Simulation summary

SiBiTe3, Pb-on-Bi substitution in a sheet, 1 in every 6 substituted / r²SCAN / work function: 5.4 eV
hafnium zirconium cobalt silicide (HfZr2Co4Si4) (space group Imm2) / r²SCAN / mean distance from Zr to its 6 nearest neighbours: 2.736 Å
Li2FeSiO4 (space group Pmn2_1), Sb-on-Fe substitution, 1 in every 4 substituted / r²SCAN0 (remark: doubtful: the moment doesn't fit the electron count, so bands are partly filled on this k-mesh) / computed widest gap near the Fermi level: 3.918 eV / computed gap between filled and empty levels: 0.000 eV / net spin moment of the cell: 11.25 μB / largest spin moment on one atom: 3.519 μB
Au2Sb (space group P63/mmc), (0001) surface, 4.3 Å film / rVV10 / work function: 4.9 eV
scandium manganese titanium oxide (Sc2MnTiO6) (space group R3) / TASK / largest spin moment on one atom: 4.556 μB
ordered La4PtSeTe1.5S0.5 (space group C2/m) / GGA-PBEsol / energy of formation: -1.6 eV per atom
lithium barium silver phosphide (LiBa2AgP2) (space group P-6m2) / GGA-PBEsol / elastic Debye temperature: 293.8 K
vanadium molybdenum oxide (VMoO5) (space group P4/n) / v2-sregTM / density of states within about 0.4 eV of the Fermi level: 0.125 states/eV per atom / spin polarisation near the Fermi level: 33.32 % / largest spin moment on one atom: 0.799 μB [observed: ordered moment 0.41 μB (for V, 2 K, neutron powder diffraction)]
TaW3S3Se5 (space group Pm), neutral W monovacancy (next to 1 S and 5 Se), supercell of 24 atoms / DFT-LDA / density of states within about 0.4 eV of the Fermi level: 0.425 states/eV per atom
ordered Bi2Se0.5Te2.5 (space group C2/m), (010) facet, film 6.5 angstroms in thickness / GGA-PBEsol / computed band gap: 0.0 eV
HfSeTe (space group P3m1), Bi-on-Se substitution (site 1 of 4), 1 in every 16 substituted / rVV10 / density of states within about 0.4 eV of the Fermi level: 0.262 states/eV per atom
Rh-Pt compound Rh2Pt3 (space group I4/mmm), (001) facet, film 9.7 angstroms in thickness / r²SCAN / density of states within about 0.2 eV of the Fermi level: 1.787 states/eV per atom
SnPt4S7Se3 (space group P3m1) / DFT-LDA / computed gap between filled and empty levels: 0.000 eV
TaOI2, neutral Ta monovacancy in a sheet, supercell of 32 atoms / r²SCAN (remark: doubtful) / net spin moment of the cell: 1 μB
Zr-Pt-Al compound ZrPtAl (space group P-62c), neutral Xe interstitial, 36-atom supercell, elemental reference states / TM (remark: doubtful: it includes the strain energy of another functional's geometry) / defect formation energy: 9.9 eV
Ti-Co-Sn compound TiCoSn (space group P6_3/mmc), (11-20) facet, film 8.8 angstroms in thickness / DFT-LDA (remark: doubtful: it includes the strain energy of another functional's geometry) / surface energy: 1.8 J/m²
Fe4GaAl5 (space group P4/mmm), In substituting for Ga, 1 in 4 / r²SCAN (remark: doubtful) / substitution energy: -0.1 eV
ordered Mg0.5Zn0.5O (space group P3m1), Ag-on-Mg substitution (site 2 of 3), 1 in every 9 substituted / HSE (remark: doubtful) / computed widest gap near the Fermi level: 1.721 eV [observed: Mg0.5Zn0.5O (alloy, P63mc): band gap 4.5 eV (film)]
Ba2Ag, (100) film, about 12 Å thick, with Cu for the outermost Ag / r²SCAN / work function: 2.6 eV
Au-Al compound Au8Al (space group I4/mmm), (101) facet, film 7.2 angstroms in thickness / EAM (force field) / surface energy: 1.1 J/m²
ordered Hg0.25Zn0.75Se0.5Te0.5 (space group P3m1), Sb-on-Se substitution (next to 4 Zn), 1 in every 8 substituted / r²SCAN / lattice constant a: 4.228 Å / lattice constant c: 14.21 Å / mean distance from the doped site to its 4 nearest neighbours: 2.559 Å / change in volume per atom: 1.002 %
ordered In0.2Ga0.6Al0.2Sb (space group Cm), (010) facet, film 8.8 angstroms in thickness / HSE / computed smallest direct gap: 1.231 eV
Ta-Au compound TaAu5 (space group P4/mmm), (110) facet, film 6.2 angstroms in thickness / r²SCAN / surface energy: 1.4 J/m²
ordered PbS0.75Se0.25 (space group Pmmn), (001) facet, film 16.8 angstroms in thickness / MS0 / ionization potential: 4.7 eV